First-principles data

[r2SCAN+D3] B2 ZrRu in Pm-3m: volume = 17.1 Å³/atom; vs experimental value: volume 17.16 Å³/atom (diffraction)
[revPBE] monoclinic aluminum molybdate: volume = 16.2 Å³/atom
[AM05] tetragonal lanthanum dicarbide: volume = 16.5 Å³/atom; vs experimental value: volume 16.95 Å³/atom (diffraction)
[revTPSS] cubic cobalt(II,III) oxide in Fd-3m, No. 227: volume = 9.3 Å³/atom; vs experimental value: volume 9.43 Å³/atom (296 K, diffraction)
[r2SCANh] tetragonal gadolinium cuprate in I4/mmm, No. 139: volume = 12.7 Å³/atom; vs experimental value: volume 12.75 Å³/atom (diffraction)
[HSE06+D3] alabandite (manganese sulfide) (remark: D3 may have made this false): volume = 16.7 Å³/atom; vs experimental value: volume 17.82 Å³/atom (diffraction)
[LAK] alpha-boron suboxide: volume = 7.4 Å³/atom; vs experimental value: volume 7.34 Å³/atom (diffraction)
[r2SCAN+U] monoclinic CuMnO2 in C2/m, No. 12: volume = 11.6 Å³/atom; vs experimental value: volume 11.38 Å³/atom (diffraction)
[PBEsol] monoclinic indium(III) bromide in C2/m, No. 12: volume = 32.6 Å³/atom; vs experimental value: volume 30.33 Å³/atom (diffraction)
[BLYP] Ag5IO6 in R-3c: volume = 15.2 Å³/atom; vs experimental value: volume 13.63 Å³/atom (diffraction)
[SCAN] tetragonal thorium oxysulfide in P4/nmm, No. 129: volume = 17.8 Å³/atom; vs experimental value: volume 17.66 Å³/atom (diffraction)
[vdW-DF-cx] wulfenite (lead molybdate): volume = 14.8 Å³/atom; vs experimental value: volume 14.88 Å³/atom (diffraction)
[PBE0] kesterite-type copper zinc germanium sulfide: volume = 18.9 Å³/atom
[RPBE] corundum-type Co4Nb2O9: volume = 11.3 Å³/atom; vs experimental value: volume 10.96 Å³/atom (diffraction)
[HSE06] Heusler Rh2CuSn: volume = 14.5 Å³/atom; vs experimental value: volume 14.51 Å³/atom (diffraction)
[HSE06] tetragonal Nd10OSe14 in I41/acd, No. 142: volume = 25.5 Å³/atom; vs experimental value: volume 25.10 Å³/atom (293 K, diffraction)
[PBEsol] monoclinic manganese tetraboride in P21/c, No. 14: volume = 7.1 Å³/atom; vs experimental value: MnB4 (C2/m): volume 7.33 Å³/atom (diffraction)
[PBEsol] cubic Ni2TiAl in Fm-3m, No. 225: volume = 12.4 Å³/atom
[rVV10] alpha-magnesium orthosilicate: volume = 10.7 Å³/atom; vs experimental value: volume 10.34 Å³/atom (296 K, diffraction)
[PBEsol] NaCl-type potassium hydride: volume = 22.0 Å³/atom; vs experimental value: volume 23.15 Å³/atom (diffraction)
[RPBE] CaFe4Sb12 skutterudite: volume = 23.5 Å³/atom
[BLYP] OsO4 in C2/c (remark: it relaxed far from the starting structure): volume = 72.3 Å³/atom; vs experimental value: OsO4 (C2): volume 16.43 Å³/atom (diffraction)
[BEEF-vdW] orthorhombic K3Cu3Th2S7 in Cmcm, No. 63: volume = 24.5 Å³/atom; vs experimental value: K3Cu3Th2S7 (Pbcn): volume 23.32 Å³/atom (273 K, diffraction)
[revPBE+D3] BaH2 in Pnma: volume = 17.9 Å³/atom; vs experimental value: volume 18.54 Å³/atom (diffraction)